Simulation summary

| crystal | symmetry | case | theory | volume per atom [A^3/atom] | experiment |
|---|---|---|---|---|---|
| Ti2InN | P63/mmc | - | r²SCAN | 14.3 | - |
| TaNbC2 | P4/mmm | - | GGA-PBE | 11.1 | - |
| Al2BP3 | I-4m2 | - | r²SCAN | 17.4 | - |
| cubic indium telluride InTe | Fm-3m | at 2 GPa | PET-OMat-S (machine-learned potential) | 29.8 | InTe (Fm-3m) at ambient pressure: volume = 29.22 Å³/atom (diffraction) |